{"compound": "CrW₃B₄", "space_group": "Imm2", "system": "-1.5% uniaxial strain parallel to [100]", "method": "MACE-MPA-0 (machine-learned potential)", "volume [Å³ per atom]": 10}
{"compound": "In₂Cu₈Sb", "space_group": "C2/m", "method": "SevenNet-0 (machine-learned potential)", "remark": "doubtful", "volume [Å³ per atom]": 15}
{"compound": "AgPt₇", "space_group": "Fm3̄m", "method": "HSE06", "volume [Å³ per atom]": 15}
{"compound": "Pb₃Sn₅Si₂", "space_group": "Imm2", "system": "-3% biaxial strain parallel to (010)", "method": "SevenNet-0 (machine-learned potential)", "remark": "doubtful: it relaxed to a cell whose proportions differ from the given one's by over 8%", "volume [Å³ per atom]": 34}
{"compound": "ZrPbO₃", "space_group": "Amm2", "system": "+1.5% uniaxial strain parallel to [001]", "method": "HSE06", "volume [Å³ per atom]": 15, "measured": "unstrained ZrPbO3 (Amm2): volume = 14.36 Å³/atom (diffraction)"}
{"compound": "C₂₀Br₁₄N₄", "space_group": "P1̄", "system": "P = 3 GPa", "method": "r2SCAN+D3(BJ)", "volume [Å³ per atom]": 17}
{"compound": "Cu₂SiTe₃", "space_group": "Cc", "method": "PBEsol", "volume [Å³ per atom]": 26}
{"compound": "PbBeNa₂P₂", "space_group": "P3m1", "system": "-3% biaxial strain parallel to (0001)", "method": "HSE06", "volume [Å³ per atom]": 21}
{"compound": "Sr4AgCu3", "space_group": "Pmm2", "system": "+1% uniaxial strain along [100]", "method": "CHGNet 0.3.0 (machine-learned potential)", "volume [Å³ per atom]": 30}
{"compound": "MoHf₇", "space_group": "P4/mmm", "method": "PBEsol", "volume [Å³ per atom]": 20}
{"compound": "Cd₂MgSe₃", "space_group": "P3m1", "method": "PET-OMAD-S (machine-learned potential)", "volume [Å³ per atom]": 27}
{"compound": "CuCo₅", "space_group": "P6̄m2", "method": "PET-OMat-S (machine-learned potential)", "volume [Å³ per atom]": 11}